Compound & Symmetry & System & Method & Remark & Result & expt. \\
\hline
Cs2 Li2 O4 Th1 & C2/m & - & MACE-MPA-0 (machine-learned potential) & - & volume 18.0 Å³ per atom & - \\
Br1 Ca1 Cl5 Li2 Mg1 & P1 & - & PBEsol & - & transverse speed of sound in a polycrystal 2.447 km/s; elastic Debye temperature 291.1 K & - \\
perovskite lanthanum lutetium oxide & - & - & r2SCAN+SOC & - & calculated band gap 4.44 eV & optical gap 5.6 eV (perovskite) \\
Ga1 S1 Se1 Tl1 & C2/m & - & r2SCAN & - & hole mass (harmonic mean over directions) 0.341 m_e & - \\
Al1 Cu1 & P6/mmm & under uniaxial strain of +1.2% in the [1-100] direction & TM & - & volume 14.7 Å³ per atom & unstrained Al1 Cu1 (C2/m): volume 14.03 Å³/atom (diffraction) \\
dilithium oxide (Li2O) & P42/mnm & -3.6% equibiaxial strain in (110), other strain components zero & r2SCAN & - & mean distance to the nearest neighbour 1.836 Å; shortest distance from O to its first shell of neighbours 1.815 Å; longest distance from O to its first shell of neighbours 1.884 Å & - \\
Al4 As3 B2 Sb3 & P3m1 & - & TM & - & volume 22.6 Å³ per atom & - \\
indium monoantimonide (InSb) & P4/nmm & - & BEEF-vdW & - & calculated band gap 0.00 eV & InSb (zinc blende, F-43m): band gap 0.24 eV \\
Rh5 W3 & Amm2 & - & r2SCAN+SOC & - & formation energy -0.18 eV per atom & - \\
In2 Sn1 & P63/mmc & - & PBEsol & without LO-TO splitting & highest zone-center phonon frequency 123 cm⁻¹ & - \\
antimonic sulfide (Sb2S5) & Fdd2 & - & PBEsol & - & lowest optical phonon at the zone centre (negative if imaginary) 11.17 cm⁻¹; mean electronic relative permittivity 4.951; long-wavelength refractive index (mean over directions) 2.225 & - \\
As4 Mg5 Sr1 & P-3m1 & - & B3PW91 & - & calculated smallest direct gap 2.310 eV & - \\